Crystal, Symmetry, Case, experiment, Method, Result
ZnGeN2, R3m, "(11-20) surface, 6.4 Å film", -, PBE, EA 4.88 eV
Li3Al2, "R-3m, No. 166", +1% biaxial strain in the (0001) plane ({111} of the parent cubic lattice), "unstrained Li3Al2 (R-3m): a = 4.482, c = 14.18 Å (powder X-ray diffraction)", PBEsol, a-axis length 4.486 angstrom; c lattice constant 14.09 angstrom
ordered ZnS0.5Se0.5, "P3m1, No. 156", "(11-20) slab, film 5.9 angstroms in thickness", -, PET-OMAD-S (machine-learned potential), surface energy per unit area 0.41 J/m²
Pb3ZrTi2O9, "Pmm2, No. 25", "Cl replacing O (ClO) (site 3 of 6), 1/18 substitution", -, HSE06, calculated energy gap between occupied and unoccupied states 0.000 eV